Zn2CaP2 (P-3m1), on the r2SCAN structure; an optimally tuned hybrid with spin-orbit coupling; calculated smallest direct band-gap energy Eg,dir 1.89 eV
Cu2CsI3 (Cmcm); HSE06 hybrid DFT; calculated smallest direct band-gap energy Eg,dir 3.47 eV
B2 cesium chloride, on the r2SCAN+rVV10 structure; QSGW; calculated smallest direct band-gap energy Eg,dir 9.45 eV [lab value: band gap 8.3 eV (CsCl type, mostly low-temperature values)]
Bi2Hg3S2Cl8 (C2/m); MS2; calculated smallest direct band-gap energy Eg,dir 3.30 eV [lab value: optical gap 3.26 eV (at an unstated temperature, by optical measurement)]
ZnYCsSe3 (Cmcm), on the r2SCAN+rVV10 structure; G₀W₀@HSE06; calculated smallest direct band-gap energy Eg,dir 4.03 eV [lab value: band gap 2.41 eV (orthorhombic, single crystal, (010) face)]
matlockite-type barium fluorochloride; HSEsol; calculated smallest direct band-gap energy Eg,dir 6.65 eV
titanium tetrachloride (P21/c); HSE06+D3; calculated smallest direct band-gap energy Eg,dir 4.75 eV
BGO (bismuth germanate); HSE06 hybrid DFT; calculated smallest direct band-gap energy Eg,dir 5.05 eV [lab value: band gap 4.1 eV (eulytite, 298 K, approximate value)]
orthorhombic germanium monosulfide (Pnma); HSEsol; calculated smallest direct band-gap energy Eg,dir 1.59 eV [lab value: smallest direct gap 1.59 eV (single crystal, 295 K, photoreflectance)]
In4Ba5Te4S7 (Imm2), on the r2SCAN+rVV10 structure; DD-RSH-CAM with spin-orbit coupling; calculated smallest direct band-gap energy Eg,dir 2.43 eV [lab value: band gap 2.13 eV (optical absorption edge)]
CuMnO2 (C2/m), on the r2SCAN+U structure; CAM-B3LYP; calculated smallest direct band-gap energy Eg,dir 5.54 eV
gallium nitride; HSE06 hybrid DFT; calculated smallest direct band-gap energy Eg,dir 3.21 eV [lab value: band gap 3.39 eV (300 K)]
rock-salt cesium hydride (Fm-3m); B3LYP; calculated smallest direct band-gap energy Eg,dir 3.80 eV [lab value: band gap 4.4 eV (at zero pressure)]
AsSeI (P21/c), on the r2SCAN+rVV10 structure; HSE06 hybrid DFT (remark: it relaxed far from the starting structure); calculated smallest direct band-gap energy Eg,dir 2.12 eV
CsSbS2 (P21/c), on the r2SCAN+rVV10 structure; an optimally tuned hybrid with spin-orbit coupling; calculated smallest direct band-gap energy Eg,dir 3.21 eV
LaPdBi (F-43m); r²SCAN+D4; calculated smallest direct band-gap energy Eg,dir 0.68 eV
PbCl2-type stannous chloride; LAK; calculated smallest direct band-gap energy Eg,dir 3.79 eV [lab value: band gap 3.9 eV (300 K, diffuse reflectance)]
sodium metaborate (R-3c); PBE0; calculated smallest direct band-gap energy Eg,dir 6.67 eV
BiAgP2S6 (P-1); r²SCAN+D3; calculated smallest direct band-gap energy Eg,dir 1.61 eV [lab value: band gap 1.7 eV (powder, 295 K, diffuse reflectance)]
SnAg2BaS4 (I222); HSE06 hybrid DFT; calculated smallest direct band-gap energy Eg,dir 2.12 eV
farringtonite Mg3(PO4)2 (P21/c); HSE06+D3; calculated smallest direct band-gap energy Eg,dir 7.30 eV
InNbO4 (P2/c); DFT-LDA; calculated smallest direct band-gap energy Eg,dir 3.47 eV
Pb2NbO8Se2Cl (P21), on the r2SCAN structure; PBE0; calculated smallest direct band-gap energy Eg,dir 4.50 eV
Cu2BaGeS4 (P3121); B3LYP; calculated smallest direct band-gap energy Eg,dir 2.52 eV [lab value: band gap 2.47 eV (powder)]